Computed values

an ordered Zr₀.₅Ti₀.₅Si(010) slab [Pmc2₁] (5.1 Å film) was studied in DFT (LDA), where its WF equals 3.8 eV.
rock-salt PbSe [Fm3̄m] was studied in DFT-r2SCAN, where its unit-cell edge length a equals 6.179 angstrom, its crystal density equals 8.059 g cm⁻³, its mean nearest-neighbour distance equals 3.089 angstrom and its separation of the closest pair of atoms equals 3.089 angstrom. Experiment gives it a = 6.123 Å (rocksalt) and a density of 8.274 g/cm³ (NaCl type, 300 K).
Within DFT-PBE, the (001) surface of Co [Fm-3m] (5.3 Å film) is found to have a mean nearest-neighbour distance of 2.462 angstrom, a geometric slab thickness excluding atomic radii of 3.447 angstrom and a separation of the closest pair of atoms of 2.462 angstrom.
Within GLLB-SC, a sheet of 1T-HfSe₂ (2 layers) is found to have a calculated direct band gap of 2.155 eV. Measurements on bulk HfSe2 (1T, P-3m1) find a smallest direct gap of 2.02 eV (reflectivity).
A neutral V(O) center in ordered Mg₀.₅Zn₀.₅O [R3̄m] (64-atom cell) was studied in DFT-PBEsol, where its mean outward displacement of first-shell atoms from the defect site equals -0.052 angstrom and its maximum host-atom displacement equals 0.202 angstrom.
SnGeSi₆O₁₆ [Immm] was studied in rigid-ion Morse (force field), where its highest zone-center phonon frequency of the computed cell equals 1032 cm^-1 and its mixing enthalpy with respect to Cmmm GeSi₃O₈ and Cmmm SnSi₃O₈ equals 5.238 meV atom⁻¹.
A sheet of orthorhombic Sb₂Se₃ [Pnma] (2 layers) was studied in optB88-vdW, where its electron affinity (EA) equals 4.4 eV. Experimentally, Sb2Se3 (Pnma) has an electron affinity of 4.15 eV.
AgAl [R-3m] was studied in DFT-PBE, where its unit-cell edge length a equals 2.962 angstrom and its cell length c equals 13.39 angstrom.
Within PET-OMat-S (machine-learned potential), a Sb(W) center in ordered W₀.₅Mo₀.₅Se₂ [P6̄m2] (1 in 4) (remark: doubtful: it includes the strain energy of another functional's geometry) is found to have a ΔE_sub of 4.2 eV.
Within DFT-r2SCAN, Na₄Ni₂AlGaF₁₄ [C2/m] (remark: not the ground state) is found to have an atomic volume of 12 Å³/atom.
Within RPBE, InGaTe2 [R-3m] is found to have an atomic volume of 30 Å³/atom.
Within DFT-PBEsol, the (11-20) surface of Hg2SeTe [P3m1] (8.9 Å film) is found to have a surface energy per unit area of 0.1 J/m2.
Within DFT-PBE, an ordered Ga₀.₅Sc₀.₅N(112̄0) slab [R3m] (5.0 Å film) is found to have an ionization potential of 4.3 eV.
MnFeNi₂ [Pmmm] was studied in DFT-PBE, where its atomic volume equals 12 Å³/atom.
Within DFT-PBEsol, LiMgN [P4₂/mmc] is found to have a heat of formation of -0.7 eV per atom.
HfSnSe2Te2 [Pm] was studied in r2SCAN+D3(BJ), where its atomic volume equals 30 Å³/atom.
Within PBEsol0, a sheet of AlGa2N3 [Fmm2] (2 layers) is found to have an electron affinity (EA) of 2.4 eV.
A Ge(P) center in ordered AlP₀.₅As₀.₅ [R3m] (under +1.2% of biaxial strain in the (0001) plane ({111} on the underlying cubic axes), 1 in 7) was studied in DFT-PBEsol (remark: doubtful: the moment doesn't fit the electron count, so bands are partly filled on this k-mesh), where its net magnetic moment of the simulation cell (spin only) equals 0.778 μ_B and its largest on-site spin moment equals 0.125 μ_B.
SnGeSeTe [Pmc2₁] was studied in DFT-PBEsol, where its calculated direct band gap equals 0.557 eV.
The (010) surface of CoPtSi2 [Pmc21] (5.9 Å film) was studied in DFT-r2SCAN, where its electronic density of states near the Fermi level (within about 0.2 eV) equals 0.446 states/eV per atom.
chalcopyrite CuInSe₂ [I4̄2d] was studied in PET-OMat-S+D3(BJ) (machine-learned potential), where its atomic volume equals 24 Å³/atom. As measured, it has a volume of 24.24 Å³/atom (diffraction).
K2TaNbO6 [P4/mmm] was studied in DFT-PBEsol, where its B_0 equals 197 GPa.
Within DFT-PBE, a neutral V(Al) center in AlSb [P3m1] (under +1% of biaxial strain in the (0001) plane, 36-atom cell, Al-rich) is found to have a defect formation enthalpy ΔH_f of 2.5 eV.
ordered Sn₀.₅Si₀.₅C [P3m1] was studied in HSE03, where its calculated largest energy gap near the Fermi level equals 1.767 eV and its calculated electronic gap between occupied and empty levels equals 1.767 eV.